PET-MAD-S 1.6 (machine-learned potential) run on CdAg2SiSTe3 (space group Cm, No. 8) finished: cell volume per atom = 29.0 Å^3/atom
r²SCAN run on Ni2Pd4Cu3Al3 (space group P3m1) finished: cell volume per atom = 13.0 Å^3/atom
optB88-vdW run on MoCu2 (space group I4/mmm) finished: cell volume per atom = 13.2 Å^3/atom
PBEsol run on PbZnAg2Ba (space group Imm2, No. 44) finished: cell volume per atom = 24.8 Å^3/atom
r²SCAN+D3(BJ) run on CuInBr4 (space group C2/m), -1.2% biaxial strain in the (100) plane finished: cell volume per atom = 26.3 Å^3/atom
r²SCAN+D3(BJ) run on CTe2 (space group Cmce) finished: cell volume per atom = 34.1 Å^3/atom
PET-MAD-S 1.6+D3(BJ) (machine-learned potential) run on CH6N4O4 (space group P21/c, No. 14), pressure: 2 GPa finished: cell volume per atom = 7.9 Å^3/atom [lab value: CH6N4O4 (P21/c) at ambient pressure: volume = 9.09 Å³/atom (296 K, diffraction)]
LDA run on BiSb3P4Te4 (space group P1, No. 1) finished: cell volume per atom = 28.4 Å^3/atom
rVV10 run on C12H8AgN5S3 (space group C2, No. 5) (remark: doubtful: it relaxed to a cell whose proportions differ from the given one's by over 8%) finished: cell volume per atom = 12.7 Å^3/atom
rSCAN run on RuLu (space group Pm-3m, No. 221) finished: cell volume per atom = 18.2 Å^3/atom [lab value: volume = 18.45 Å³/atom (diffraction)]
r²SCAN run on Ga3Sr4Si (space group Pmm2, No. 25) finished: cell volume per atom = 30.3 Å^3/atom
PBEsol+D3 run on Cd2MgTe3 (space group P3m1, No. 156) finished: cell volume per atom = 33.2 Å^3/atom
r²SCAN run on NiCs3O2 (space group P42/mnm, No. 136) finished: cell volume per atom = 27.9 Å^3/atom
PBEsol run on Ti6C3N2 (space group C2/m, No. 12), -1% biaxial strain parallel to (010) finished: cell volume per atom = 10.4 Å^3/atom
r²SCAN run on Ni7Co2Fe3 (space group C2, No. 5), +2% biaxial strain parallel to (001) finished: cell volume per atom = 11.2 Å^3/atom
r²SCAN run on TaCu4Al3 (space group P4/mmm) (remark: doubtful) finished: cell volume per atom = 13.3 Å^3/atom
PET-OMat-S (machine-learned potential) run on CoPt2Ni8 (space group C2/m), -1% biaxial strain in the (010) plane finished: cell volume per atom = 11.7 Å^3/atom
SevenNet-0 (machine-learned potential) run on NbNaCs2OF5 (space group I4mm, No. 107), uniaxially strained by +1% along [110] finished: cell volume per atom = 18.2 Å^3/atom
PET-OMAD-S (machine-learned potential) run on bismuth dioxide (space group I41/amd, No. 141) finished: cell volume per atom = 17.4 Å^3/atom [lab value: BiO2 (P21/m): volume = 23.80 Å³/atom (298 K, diffraction)]
PBEsol run on NiIr2Cu5 (space group Pmmm) finished: cell volume per atom = 12.1 Å^3/atom
r²SCAN run on Fe2LaGe (space group P63/mmc, No. 194) (remark: doubtful) finished: cell volume per atom = 19.7 Å^3/atom
rVV10 run on C26H12Br4GaS14 (space group P21/m, No. 11), +1.6% biaxial strain parallel to (001) finished: cell volume per atom = 16.1 Å^3/atom [lab value: unstrained C26H12Br4GaS14 (P21/m): volume = 16.26 Å³/atom (298 K, diffraction)]
r²SCAN+rVV10+SOC run on InAg4Ba2Ge3 (space group P-4m2, No. 115) finished: cell volume per atom = 23.5 Å^3/atom
PBEsol run on AgCu2 (space group I4/mmm, No. 139) finished: cell volume per atom = 13.2 Å^3/atom
PBEsol run on magnesium orthostannate (space group P-3m1, No. 164) finished: cell volume per atom = 12.0 Å^3/atom
r²SCAN run on Ga3PtCd3Ge2 (space group P-62m, No. 189), pressure: 9 GPa finished: cell volume per atom = 17.4 Å^3/atom
BEEF-vdW run on Pd5ZnSb (space group P4/mmm) finished: cell volume per atom = 17.3 Å^3/atom
MACE-MPA-0 (machine-learned potential) run on Sr3ZnTaNbO9 (space group P3m1) finished: cell volume per atom = 13.4 Å^3/atom
PBEsol run on WC-type ruthenium monoboride, uniaxially strained by +1.6% along [11-20] finished: cell volume per atom = 10.0 Å^3/atom
r²SCAN run on CaIrPb2 (space group Cmcm), +1% biaxial strain in the (001) plane finished: cell volume per atom = 24.4 Å^3/atom
PBEsol run on Cr4LaSe8 (space group R-3m, No. 166), spins antiparallel between neighbouring (10-10) planes finished: cell volume per atom = 23.0 Å^3/atom
PBEsol run on ZrFeCo4 (space group F-43m) finished: cell volume per atom = 12.2 Å^3/atom